{"formula": "LaMn2GeP", "sg": "I4mm, tetragonal", "case": "Ge 3d core electrons, reference: germanium, in space group 227", "xc": "r2SCAN meta-GGA", "binding energy from the Fermi level [eV]": 28.35, "binding energy shift [eV]": -1.01, "initial state part of the shift [eV]": -0.71, "screening part of the shift [eV]": -0.30}
{"formula": "SnSi2O6", "sg": "C2/c, monoclinic", "case": "conduction electrons", "xc": "HSE06 with spin–orbit coupling", "highest power factor over relaxation time (300 K) [×10¹⁰ W/(m K² s)]": 2.9, "highest power factor over relaxation time (600 K) [×10¹⁰ W/(m K² s)]": 7.9, "highest power factor over relaxation time (900 K) [×10¹⁰ W/(m K² s)]": 14}
{"formula": "KNiAl2(PO4)3·2H2O", "sg": "C2/c, monoclinic", "xc": "r2SCAN+U", "rms displacement along one axis at 298 K (K) [Å]": 0.201, "rms displacement along one axis at 298 K (Ni) [Å]": 0.082, "rms displacement along one axis at 298 K (Al) [Å]": 0.069, "rms displacement along one axis at 298 K (H) [Å]": 0.170, "rms displacement along one axis at 298 K (P) [Å]": 0.071, "rms displacement along one axis at 298 K (O) [Å]": 0.098}
{"formula": "RbAlF4", "sg": "P4/mmm", "xc": "r2SCAN meta-GGA", "remark": "has imaginary modes", "most imaginary phonon frequency [cm-1]": -75, "highest phonon frequency [cm-1]": 779, "highest longitudinal phonon frequency at gamma [cm-1]": 773}
{"formula": "ErNi4As2", "sg": "P42/mnm, tetragonal", "xc": "r2SCAN meta-GGA", "resistivity at 300 K (a) [μΩ cm]": 55, "resistivity at 300 K (c) [μΩ cm]": 24}
{"formula": "PrB2C2", "sg": "P4/mbm, tetragonal", "xc": "r2SCAN meta-GGA", "volume [Å³/atom]": 11.3, "lab value": "volume = 11.07 Å³/atom (diffraction)"}
{"formula": "GeAs4Se7", "sg": "P-3m1, trigonal", "case": "conduction electrons", "xc": "r2SCAN with spin–orbit coupling", "remark": "The undoped crystal's own electrons and holes change the coefficient by 10 μV/K or more up to 10¹⁸ per cm³ at 600 K and up to 10¹⁹ at 900 K, and the second set's often at heavier doping and lower temperature too. Those values hang on the gap, and on giving electrons and holes the same relaxation time. r2SCAN usually makes a gap too narrow. HSE06 gives these bands a gap of 0.66 eV", "Seebeck coefficient at 300 K (doping 1e+18 per cm³) [μV/K]": -338, "Seebeck coefficient at 300 K (doping 1e+19 per cm³) [μV/K]": -151, "Seebeck coefficient at 300 K (doping 1e+20 per cm³) [μV/K]": -64, "Seebeck coefficient at 300 K (doping 1e+21 per cm³) [μV/K]": -62}
{"formula": "Ag2HgSiSe2S2", "sg": "C2, monoclinic", "xc": "r2SCAN meta-GGA", "remark": "signs depend on the cell's orientation", "piezoelectric stress coefficient (e14) [C/m²]": -0.16, "piezoelectric stress coefficient (e16) [C/m²]": 0.24, "piezoelectric stress coefficient (e21) [C/m²]": -0.01, "piezoelectric stress coefficient (e22) [C/m²]": -0.22, "piezoelectric stress coefficient (e23) [C/m²]": -0.41, "piezoelectric stress coefficient (e25) [C/m²]": -0.38}
{"formula": "K2Sn2Si2O7", "sg": "P-3m1, trigonal", "xc": "r2SCAN meta-GGA", "rms displacement along one axis at 0 K (K) [Å]": 0.061, "rms displacement along one axis at 0 K (Sn) [Å]": 0.037, "rms displacement along one axis at 0 K (Si) [Å]": 0.042, "rms displacement along one axis at 0 K (O) [Å]": 0.061}
{"formula": "Al2TeSe2", "sg": "I41md, tetragonal", "xc": "r2SCAN+rVV10", "energy above hull [meV/atom]": 0.0, "cohesive energy [eV/atom]": 3.93, "density [g/cm³]": 4.00, "formation energy with spin-orbit coupling [eV/atom]": -0.850}
{"formula": "C6H18O8P2Zn", "sg": "C2/c", "case": "holes", "xc": "r2SCAN with spin–orbit coupling", "Seebeck coefficient at 900 K (doping 1e+18 per cm³) [μV/K]": 772, "Seebeck coefficient at 900 K (doping 1e+19 per cm³) [μV/K]": 574, "Seebeck coefficient at 900 K (doping 1e+20 per cm³) [μV/K]": 375, "Seebeck coefficient at 900 K (doping 1e+21 per cm³) [μV/K]": 173}
{"formula": "yttrium chromate(V)", "sg": "I4122, tetragonal", "xc": "r2SCAN+U and HSE06", "elastic constant (C11) [GPa]": 229, "elastic constant (C12) [GPa]": 63.4, "elastic constant (C13) [GPa]": 90.7, "elastic constant (C33) [GPa]": 320, "elastic constant (C44) [GPa]": 50.9, "elastic constant (C66) [GPa]": 16.5}